Simulation summary

* AlGa₂In₂As₂P₃ (#8): PBEsol mean atomic volume 23.1 Å3/atom
* SnSiGe₂ (#115): rev-vdW-DF2 mean atomic volume 25.6 Å3/atom
* tantalum diboride (TaB₂) (#65): SevenNet-l3i5 (machine-learned potential) mean atomic volume 9.3 Å3/atom [measured: TaB2 (P6/mmm): volume = 8.81 Å³/atom (diffraction)]
* orthorhombic germanium selenide: LDA mean atomic volume 21.4 Å3/atom [measured: volume = 22.57 Å³/atom (diffraction)]
* Ag₂La (#74): PBEsol mean atomic volume 23.3 Å3/atom
* MoTiC (#119): r²SCAN mean atomic volume 12.9 Å3/atom
* InSc₄N₅ (#139): PBE mean atomic volume 11.8 Å3/atom
* Sn2Pb2Si4C5Ge3 (Pm): r²SCAN mean atomic volume 17.7 Å3/atom
* tetragonal calcium titanate (#140): PBEsol mean atomic volume 11.1 Å3/atom [measured: volume = 11.76 Å³/atom (298 K, diffraction)]
* GaInSb2 (P3m1): SevenNet-l3i5 (machine-learned potential) mean atomic volume 33.2 Å3/atom
* BiSbSe₂I₂ (#26): PBE+D3(BJ) mean atomic volume 31.3 Å3/atom
* Hf2CH (R-3m): PBEsol mean atomic volume 12.0 Å3/atom
* AlGaInP₃ (#8): PBEsol mean atomic volume 21.8 Å3/atom
* germanium (Ge): LDA mean atomic volume 21.9 Å3/atom [measured: volume = 22.63 Å³/atom (diffraction)]
* SnGeSb₂ (#122): PET-OMat-S (machine-learned potential) mean atomic volume 26.8 Å3/atom
* hexagonal hafnium diboride: PET-OMat-S (machine-learned potential) mean atomic volume 10.0 Å3/atom [measured: volume = 9.90 Å³/atom (diffraction)]
* rock-salt SnSe (Fm-3m): MACE-MPA-0 (machine-learned potential) mean atomic volume 27.6 Å3/atom [measured: volume = 27.27 Å³/atom (diffraction)]
* SnZrS₄ (#10): PBE+D3(BJ) mean atomic volume 22.1 Å3/atom
* Zn₃S₂Se (#44): PBEsol mean atomic volume 20.2 Å3/atom
* Bi₃SbS₂TeSe₃ (#8): PET-MAD-S 1.6+D3(BJ) (machine-learned potential) mean atomic volume 28.3 Å3/atom
* Fe2P-type Pd₂Ge: PET-OMAD-S (machine-learned potential) mean atomic volume 14.7 Å3/atom
* MgCdS2 (R-3m): PET-MAD-S 1.6 (machine-learned potential) mean atomic volume 19.0 Å3/atom
* ilmenite-type zinc metastannate: AM05 mean atomic volume 11.6 Å3/atom
* ZnCuSSe (#156): PET-OMat-S (machine-learned potential) mean atomic volume 20.5 Å3/atom
* R-Nb2O5 (C2/m): SevenNet-0 (machine-learned potential) mean atomic volume 14.7 Å3/atom [measured: volume = 14.64 Å³/atom (diffraction)]
* PbPd₂Y₂ (#127): r²SCAN mean atomic volume 22.5 Å3/atom [measured: volume = 21.95 Å³/atom (diffraction)]
* Y6GaB2Pb (P4/mmm): LDA mean atomic volume 23.5 Å3/atom
* W2MoSi6 (C222): PET-MAD-S 1.6 (machine-learned potential) mean atomic volume 13.3 Å3/atom
* W₂Se₃S (#8): CHGNet 0.3.0+D3(BJ) (machine-learned potential) mean atomic volume 19.3 Å3/atom
* NbRuSr₂O₆ (#87): PBEsol mean atomic volume 12.3 Å3/atom
* Hg₄SeTe₃ (#42): PBEsol mean atomic volume 33.1 Å3/atom
* Ge₃C (#160): PBE mean atomic volume 17.9 Å3/atom